WN (No. 186), ε_biax = -3.6% in the (0001) plane by PBE -> lowest optical phonon at the zone centre (negative if imaginary) 69.40 cm⁻¹
NiO, sheet, with the lattice vectors of SnO by optB88-vdW -> density of states within about 0.2 eV of the Fermi level 1.104 states/eV per atom
SmS (No. 225) by PBEsol -> volume 23.0 Å³ per atom [experiment: volume = 23.15 Å³/atom (diffraction)]
Cr₄CN₃ (No. 47) by PBEsol (remark: doubtful) -> largest spin moment on one atom 1.886 μB
TiTaCo3Al3 (R-3m) by r2SCAN -> volume 13.3 Å³ per atom
Sn₂Ni₃Pt₃ (No. 115), -1.6% axial strain in the [110] direction by PBEsol -> theoretical band gap 0.00 eV
TaNbRu2 (P4/mmm) by MACE-MPA-0 (machine-learned potential) -> elastic constant C44 42.52 GPa, Poisson's ratio (Hill average) 0.354, longitudinal speed of sound in a polycrystal 4.873 km/s, transverse speed of sound in a polycrystal 2.317 km/s, elastic Debye temperature 306.5 K
Ni₇PdGe₄Si₄ (No. 6), ε_biax = +0.75% in the (001) plane by MACE-MPA-0 (machine-learned potential) -> energy relative to the unstrained cell 0.730 meV/atom, mean in-plane stress, positive in tension 1.171 GPa
MoNbTa₂C₄ (No. 8), ε_biax = +1.6% in the (001) plane by PET-OMAD-S (machine-learned potential) -> energy relative to the unstrained cell 8.974 meV/atom, mean in-plane stress, positive in tension 7.978 GPa
ordered W₀.₅Mo₀.₅Si₂ (No. 65), ε_biax = +3% in the (100) plane by PBE -> density of states within about 0.2 eV of the Fermi level 0.103 states/eV per atom
Ga₃AsSb₂ (No. 119), -1.2% axial strain in the [001] direction by r2SCAN -> volume 26.6 Å³ per atom
HfMgO₃ (No. 221) by PBE (remark: without LO-TO splitting) -> highest zone-center phonon frequency 652 cm⁻¹
ordered AlAs₀.₅Sb₀.₅ (No. 160) by PBEsol0 -> theoretical smallest direct gap 1.810 eV
AgLaOS (No. 156) by PBEsol -> lattice constant a 4.133 Å, lattice constant c 5.781 Å, density 5.726 g/cm³, mean distance to the nearest neighbour 2.392 Å, shortest distance from La to its first shell of neighbours 2.386 Å, longest distance from La to its first shell of neighbours 2.386 Å [experiment: AgLaOS (P4/nmm): density = 6.3 g/cm³ (directly measured, not from X-ray cell, measured density)]
Hg₃Na (No. 221), with the lattice vectors of NaPb₃ by PBEsol (remark: doubtful) -> mean Fermi velocity 8.291 10⁵ m/s
MoW₂Si₆ (No. 21) by PET-OMAD-S (machine-learned potential) -> volume 13.3 Å³ per atom
2H-PbI₂ (No. 164), -3.6% biaxial strain parallel to (0001), zero out-of-plane strain by LDA -> hole mass (harmonic mean over directions) 0.405 m_e
MoP (P63/mmc) by LDA (remark: doubtful: it includes the strain energy of another functional's geometry) -> formation energy -0.76 eV per atom
W₃Ta₂ (No. 69) by PET-MAD-S 1.6 (machine-learned potential) -> volume 16.7 Å³ per atom
TiS₂, sheet, with the lattice vectors of TiSe₂ by r2SCAN+SOC -> lowest optical phonon at the zone centre (negative if imaginary) 85.54 cm⁻¹
Mg3Zn2O5 (R-3m), -1.5% uniaxial strain along [0001] by SevenNet-l3i5 (machine-learned potential) -> energy relative to the unstrained cell 1.659 meV/atom, uniaxial stress, positive in tension -3.551 GPa
Al₂NiRu (No. 123), ε_biax = +1% in the (001) plane by PBEsol -> lowest optical phonon at the zone centre (negative if imaginary) 161.3 cm⁻¹
ordered Hf₁.₅Zr₀.₅NbN₃ (No. 156), ε_biax = -1.2% in the (0001) plane by r2SCAN (remark: doubtful) -> energy relative to the unstrained cell 5.219 meV/atom
HgZnGaAs2 (P2/m) by PET-MAD-S 1.6 (machine-learned potential) -> lowest optical phonon at the zone centre (negative if imaginary) -35.07 cm⁻¹
PdYGe (No. 216) by r2SCAN -> density of states within about 0.2 eV of the Fermi level 1.014 states/eV per atom, mean Fermi velocity 2.984 10⁵ m/s
Al3GaP4 (P-43m), -1.5% uniaxial strain along [001] by PBEsol -> energy relative to the unstrained cell 1.215 meV/atom, uniaxial stress, positive in tension -1.245 GPa
MnFe2Pd (Pmmm), on the lattice of MnFe2Ni by PBE+D2 (remark: doubtful) -> density of states within about 0.2 eV of the Fermi level 0.908 states/eV per atom, mean Fermi velocity 3.115 10⁵ m/s, spin polarisation near the Fermi level -2.72 %, largest spin moment on one atom 2.100 μB
SnAl₂Sc₂ (No. 127) by PET-OMat-S (machine-learned potential) -> shear modulus (Hill average) 24.93 GPa, Young's modulus (Hill average) 66.96 GPa, elastic constant C11 97.57 GPa, elastic constant C12 91.78 GPa, elastic constant C13 35.02 GPa, elastic constant C33 124.3 GPa
Co₃VSi₈ (No. 65) by GFN1-xTB (tight binding) (remark: without LO-TO splitting) -> highest zone-center phonon frequency 407 cm⁻¹
PdPt₇GeSi₇ (No. 6), +1.5% axial strain in the [001] direction by PBEsol -> density of states within about 0.4 eV of the Fermi level 0.276 states/eV per atom, energy relative to the unstrained cell 1.761 meV/atom, uniaxial stress, positive in tension 2.558 GPa
VLaCsO₄ (No. 129) by r2SCAN -> net magnetic moment 0.00 μB per atom
VTaSe₅ (No. 107), at 4 GPa by PBEsol -> density of states within about 0.2 eV of the Fermi level 0.617 states/eV per atom